Within r²SCAN, CaLaSi (I4/mmm) is found to have a V/N of 29 A^3/atom. Br8 Sn1 Th1 Zn1 (I4̄) was studied in r²SCAN, where its V/N equals 32 A^3/atom. barium nickel vanadate (R3̄) was studied in GGA-PBEsol, where its V/N equals 12 A^3/atom. In experiments on it, the volume is 12.55 Å³/atom (diffraction). Within r2SCAN+rVV10, Sr(OH)F (P3m1) is found to have a V/N of 15 A^3/atom.